How well do first-principles methods describe BiBr3 (C2/m)?

Volume: calculated: SevenNet-0+D3(BJ) (machine-learned potential) 34.69 Å³/atom; LDA 31.11 Å³/atom; PBE+D3(BJ) 35.59 Å³/atom; vdW-DF-cx 35.95 Å³/atom; optB86b-vdW 35.41 Å³/atom; rev-vdW-DF2 35.56 Å³/atom; r2SCAN+D4 36.22 Å³/atom; r2SCAN+D3(BJ) 35.69 Å³/atom; vdW-DF2 39.01 Å³/atom; r2SCAN+rVV10 35.27 Å³/atom; PET-OMat-S+D3(BJ) (machine-learned potential) 35.4 Å³/atom; rVV10 35.58 Å³/atom; HSE06+D3 34.17 Å³/atom; PET-MAD-S 1.6+D3(BJ) (machine-learned potential) 35.22 Å³/atom | experiment: 36.37 Å³/atom (diffraction)